In2BAl2N5 (No. 160) by PET-OMat-S (machine-learned potential) (remark: without LO-TO splitting) => highest-frequency Γ mode without LO–TO splitting 1094 cm-1
MgSc2PbO6 (No. 187) by MACE-MPA-0 (machine-learned potential) => minimum optical phonon frequency ω_min at the Γ point (imaginary modes negative) -83.35 cm-1
AgCuPtSn (No. 216) by GGA-PBE => mean density of states in a window of roughly ±0.2 eV centred on EF 0.355 states/eV per atom, mean Fermi speed 9.336 10⁵ m/s
Sn2S2SeTe (No. 156), +1.5% biaxial strain in the (0001) plane by PBE+D3(BJ) => ε⊥ (normal to the (0001) plane) -1.300 %
PbCdTe2 (No. 156), at 0.5 GPa by DFT-LDA => ΔV/V0 -1.461 %
Mn2Co2N (No. 123), +2% biaxial strain in the (110) plane, other dimensions held by GGA-PBEsol => mean density of states in a window of roughly ±0.2 eV centred on EF 1.227 states/eV per atom, spin polarisation near the Fermi level -16.80 %, maximum site-projected spin moment 1.998 μ_B, ΔE vs. the undeformed cell 7.589 meV/atom, mean biaxial stress (tension positive) 7.330 GPa
In3Na5O4 (No. 25) by SevenNet-l3i5 (machine-learned potential) (remark: without LO-TO splitting) => highest-frequency Γ mode without LO–TO splitting 418 cm-1
Mn2FeNi3 (No. 47), -3% uniaxial strain along [100] by GGA-PBE => mean density of states in a window of roughly ±0.2 eV centred on EF 1.200 states/eV per atom, spin polarisation near the Fermi level 27.63 %, maximum site-projected spin moment 2.304 μ_B
Cd3ZnTe4 (Cm), -3% biaxial strain in the (001) plane by bond-order (force field) => volume per atom 31.2 Å3/atom
Pb2ZrGeN4 (No. 8), -2% biaxial strain in the (100) plane by DFT-LDA => theoretical minimum direct band gap 2.097 eV
BiVN2Br2 (No. 38) by PBE+D3(BJ) => net spin moment 0.00 μ_B/atom
Ti2AlN (No. 194), -3% biaxial strain in the (0001) plane by r²SCAN => theoretical band-gap energy 0.00 eV; vs experimental value: unstrained Ti2AlN (MAX phase, P63/mmc): band gap 0 eV (a metal, no gap)
CdMgSn2O6 (No. 146) by GGA-PBE => C33 177.0 GPa, C44 41.92 GPa, hole eff. mass (directional harmonic avg.) 2.342 m₀
BaCaHfZrO6 (No. 82) by GGA-PBEsol => hole eff. mass (directional harmonic avg.) 1.266 m₀
Na3YCl6 (Fm-3m) by DFT-LDA => theoretical minimum direct band gap 3.612 eV
GeSiCSn (No. 160) by LAK => mean density of states in a window of roughly ±0.2 eV centred on EF 0.186 states/eV per atom
Hf2SnS3Se3, sheet, -3% biaxial strain in its plane by GGA-PBEsol (remark: doubtful) => CBM depth below vacuum 5.59 eV
GaAlO3 (No. 148), +1.2% uniaxial strain along [0001] by HSE06@PBE => theoretical band-gap energy 5.41 eV; vs experimental value: GaAlO3 (alloy, R-3c): band gap 6.45 eV (film, XPS energy-loss onset)
FeOCl (ferric oxychloride), sheet by GGA-PBE (remark: not the ground state) => ΔHf -1.07 eV per atom
BiSBr, sheet by r²SCAN (remark: without LO-TO splitting) => highest-frequency Γ mode without LO–TO splitting 244 cm-1
SrAl2ZrO6 (No. 123) by SevenNet-l3i5 (machine-learned potential) => volume per atom 10.3 Å3/atom
LiPb (No. 227) by GGA-PBEsol => mean density of states in a window of roughly ±0.2 eV centred on EF 0.423 states/eV per atom, mean Fermi speed 6.332 10⁵ m/s
CuGaO2 (copper gallium oxide) (No. 99) by r2SCAN+D3(BJ) => mean density of states in a window of roughly ±0.2 eV centred on EF 0.353 states/eV per atom, mean Fermi speed 5.234 10⁵ m/s
Al4B3P7 (No. 8) by PBE+D3 (remark: doubtful) => conduction-band effective mass 0.33 m₀